First-principles data

With PBE, we obtain for a Ga-on-Al substitution (site 1 of 4) in aluminum hafnium zirconium carbide (Al4HfZrC5) [Cm, no. 8] (1 out of 12) a lattice parameter along the a axis of 5.790 angstrom, a unit-cell edge length b of 3.343 angstrom, a lattice parameter c of 13.88 angstrom, an average distance from the dopant site to its 4 nearest neighbors of 2.059 angstrom and a relative change in volume per atom of 0.416 %.
Calculations on an Al-on-Ga substitution in KIn2Ga2 intermetallic [I4/mmm, no. 139] (with 25% aluminum) with PBEsol yield a lattice parameter along the a axis of 4.638 angstrom, a lattice parameter c of 11.63 angstrom, an average distance from the dopant site to its 5 nearest neighbors of 2.785 angstrom and a relative change in volume per atom of 1.273 %.
Calculations on ordered Zr0.5Ti0.5O2 [Pmc21, no. 26] with PBEsol yield a lattice parameter along the a axis of 3.853 angstrom, a unit-cell edge length b of 9.357 angstrom, a lattice parameter c of 6.126 angstrom, a D_calc of 3.054 g/cc, a mean distance to the closest neighbouring atom of 1.893 angstrom and an average distance from Zr to its 5 nearest neighbors of 2.023 angstrom. Experiment gives Zr0.5Ti0.5O2 (orthorhombic, Pbcn) a density of 5.15 g/cm³ (theoretical density from unit cell).
With PBE+D3(BJ), we obtain for a Sb-on-Se substitution (site 4 of 4) in Td-tungsten diselenide (with 6.25% antimony) a lattice parameter along the a axis of 3.292 angstrom, a unit-cell edge length b of 5.991 angstrom, a lattice parameter c of 12.47 angstrom, an average distance from the dopant site to its 3 nearest neighbors of 2.796 angstrom and a relative change in volume per atom of -0.185 %.
Calculations on α-Ga4GeO8 [C2/m, no. 12] with PBEsol yield a lattice parameter along the a axis of 12.24 angstrom, a unit-cell edge length b of 3.015 angstrom and a lattice parameter c of 9.412 angstrom. As measured, it has a = 12.169, b = 3.005, c = 9.414 Å (diffraction, on the paper's own axes).
Calculations on ordered Al0.25Ga0.75As [Pm-3m, no. 221] with PBEsol yield a lattice parameter along the a axis of 5.290 angstrom.
Calculations on Sb substituting for Ge (site 1 of 2) in Ge2STe [Cm] (1 in 18) with PBEsol yield a lattice parameter along the a axis of 7.287 angstrom, a unit-cell edge length b of 3.970 angstrom, a lattice parameter c of 6.852 angstrom, an average distance from the dopant site to its 6 nearest neighbors of 2.972 angstrom and a relative change in volume per atom of 1.161 %.
With PBEsol, we obtain for a Pb-on-Al substitution in scandium aluminum nitride (Sc2AlN3) [Cmc21, no. 36] (1 out of 6) a lattice parameter along the a axis of 10.83 angstrom, a unit-cell edge length b of 6.216 angstrom, a lattice parameter c of 4.469 angstrom, an average distance from the dopant site to its 4 nearest neighbors of 2.274 angstrom and a relative change in volume per atom of 3.435 %.
With PBEsol, we obtain for CaNi2O4 [C2/c] a lattice parameter along the a axis of 7.937 angstrom, a unit-cell edge length b of 9.450 angstrom and a lattice parameter c of 5.612 angstrom.
With PBE, we obtain for a Mg-on-Na substitution (6-fold site) in sodium ferrate (Na2FeO4) [Cmcm, no. 63] (with 25% magnesium) a lattice parameter along the a axis of 5.632 angstrom, a unit-cell edge length b of 9.023 angstrom, a lattice parameter c of 7.113 angstrom, an average distance from the dopant site to its 6 nearest neighbors of 2.117 angstrom and a relative change in volume per atom of -9.153 %.
With PBEsol, we obtain for ordered Ga0.4Sc0.6N [C2/m, no. 12] a lattice parameter along the a axis of 9.690 angstrom, a unit-cell edge length b of 4.438 angstrom, a lattice parameter c of 6.796 angstrom, a D_calc of 5.402 g/cc, a mean distance to the closest neighbouring atom of 2.114 angstrom and an average distance from Ga to its 6 nearest neighbors of 2.175 angstrom.
With PBEsol, we obtain for an As-on-Si substitution (site 2 of 2) in tantalum titanium silicide (TaTi3Si4) [Pmmm, no. 47] (with 25% arsenic) a lattice parameter along the a axis of 3.551 angstrom, a unit-cell edge length b of 4.569 angstrom, a lattice parameter c of 7.386 angstrom, an average distance from the dopant site to its 12 nearest neighbors of 2.806 angstrom and a relative change in volume per atom of 3.414 %.